First-principles data

Zr2As (I4/mmm) (at 16 GPa) was studied in SOGGA11, where its min. optical phonon freq. at Γ (imag. as negative) equals 101.3 1/cm.
Within r2SCAN, ScAl3N4 (Amm2) (+2% biaxial strain in the (010) plane) (remark: without LO-TO splitting) is found to have a highest-frequency Γ mode without LO–TO splitting of 725 1/cm.
AlInBaGe2 (No. 156) was studied in HSE06, where its atomic volume equals 26.8 Å³ per atom.
Within LDA, layered perovskite TiSr2O4 (applied [100]–[001] shear of +4.5%) is found to have a mean electronic dielectric constant ε∞ of 5.080 and a zero-frequency electronic refractive index (directional average) of 2.254. As measured, unstrained TiSr2O4 (I4/mmm) has an electronic permittivity of 4.5 (powder, infrared reflectivity fit).
Within DD-PBE0, Mg2OS (Pmmn) (+1.6% biaxial strain in the (001) plane, other dimensions held) is found to have a calculated minimum direct energy gap of 4.684 eV.
KRbAg2O4 (Amm2) was studied in r2SCAN+D4 (remark: doubtful), where its hole effective mass mh* harmonically averaged over directions equals 5.003 m_e.
Within PBEsol, ScAg2Al3 (P6/mmm) (on the lattice of ScCu2Al3) (remark: without LO-TO splitting) is found to have a highest-frequency Γ mode without LO–TO splitting of 545 1/cm.
Within r2SCAN, PdPt2Y (No. 123) is found to have a ρ(300 K) of 13.1 uOhm cm.
Within PET-OMAD-S (machine-learned potential), Sn2Mo2LaC (No. 123) (remark: without LO-TO splitting) is found to have a highest-frequency Γ mode without LO–TO splitting of 505 1/cm.
Within BLYP, GaTlF6 (No. 148) is found to have an atomic volume of 14.6 Å³ per atom.
Bi2S2Te (No. 12) (ε = +1.5% along [100], all other strain components zero) was studied in PBE0, where its calculated bandgap energy equals 2.23 eV.
Within mBEEF, Sn4RuMn (No. 97) is found to have a DOS near EF (about ±0.4 eV) of 0.480 states/eV per atom, a spin polarisation of the electronic states near the Fermi level of -20.16 % and a maximum local spin moment of 3.478 μ_B.
Zr3Mg (No. 221) was studied in SCAN (remark: doubtful), where its Fermi velocity averaged over the Fermi surface equals 2.112 10⁵ m/s.
NbF4 (No. 139) (uniaxial strain ε = -2% along [100]) was studied in rVV10, where its min. optical phonon freq. at Γ (imag. as negative) equals 94.65 1/cm.
AgNaS (No. 194) was studied in PET-OMAD-S (machine-learned potential), where its ΔEf equals -0.57 eV/atom.
VWS3Se (No. 156) ((0001) biaxial strain, ε = +0.5%) was studied in PBEsol+DMFT, where its calculated bandgap energy equals 0.00 eV.
Within MS-B86bl, V3HfP2 (No. 107) ((110) biaxial strain, ε = -1.5%) is found to have a calculated bandgap energy of 0.00 eV.
CaCl2 (No. 136) was studied in LDA, where its calculated minimum direct energy gap equals 5.073 eV. Experimentally, CaCl2 (Pnnm) has a band gap of 10.5 eV (single crystal, XPS and quantum yield).
Ir3V (No. 221) (uniaxial strain ε = +3% along [001]) was studied in PBEsol, where its min. optical phonon freq. at Γ (imag. as negative) equals 99.19 1/cm.
Within SevenNet-l3i5 (machine-learned potential), HfZrSi2As2 (P4mm) is found to have an atomic volume of 17.9 Å³ per atom.
Zr3C (No. 167) was studied in AM05, where its atomic volume equals 18.4 Å³ per atom.
Within r2SCAN, LiLa5S8 (No. 82) is found to have a unit cell dimension a of 8.698 Å, a c of 8.777 Å, a ρ of 4.792 g/cm³, an avg. NN distance rNN of 2.883 Å and an average nearest-neighbor distance around La (CN = 8) of 3.019 Å.
In4AlAs2Sb3 (Imm2) was studied in r2SCAN, where its ΔEf equals -0.30 eV/atom.
Within r2SCAN, B1 CdO (ε_biax = +2.4% in the (001) plane, all other strains zero) is found to have an avg. NN distance rNN of 2.353 Å, a shortest O–X distance (X in the first shell) of 2.353 Å and a longest O bond length in the first coordination shell of 2.409 Å.
Within SevenNet-0 (machine-learned potential), ZnAg2F4 (No. 82) is found to have a VRH shear modulus G of 1.76 GPa, a VRH Young's modulus of 5.10 GPa, a single-crystal elastic constant C11 of 21.80 GPa, a single-crystal elastic constant C12 of 21.05 GPa, a single-crystal elastic constant C13 of 14.27 GPa and a single-crystal elastic constant C33 of 18.09 GPa.
Ge4SSeTe2 (R3m) was studied in revTPSS (remark: doubtful: it includes the strain energy of another functional's geometry), where its ΔEf equals -0.16 eV/atom.
Within HSE06, PdCa2H4 (No. 139) is found to have a single-crystal elastic constant C13 of 24.58 GPa, a single-crystal elastic constant C33 of 98.24 GPa, a single-crystal elastic constant C44 of 20.74 GPa, a Poisson's ratio (Voigt–Reuss–Hill average) of 0.250, a vL (polycrystal) of 4.892 km/s and a transverse sound velocity vt of the polycrystalline aggregate of 2.826 km/s.
2H-WS2 (No. 194) (uniaxial strain ε = -1.5% along [1-100]) was studied in GFN1-xTB (tight binding) (remark: doubtful: it relaxed to a cell whose proportions differ from the given one's by over 8%), where its atomic volume equals 16.9 Å³ per atom. As measured, unstrained WS2 (P63/mmc) has a volume of 17.68 Å³/atom (diffraction).
Within RS-DDH, Li2BrClF8 (No. 81) is found to have a calculated bandgap energy of 7.66 eV.
Hg2Cd2Mg2TeS5 (No. 5) (uniaxial strain ε = +1.5% along [010]) was studied in EV93, where its calculated minimum direct energy gap equals 1.283 eV.
Within r2SCAN, BiAlCa2O6 (No. 87) (in the Sr2AlBiO6 lattice) is found to have a calculated minimum direct energy gap of 1.382 eV.
MgAl2Te4 (P4/nbm) was studied in r2SCAN, where its atomic volume equals 30.3 Å³ per atom.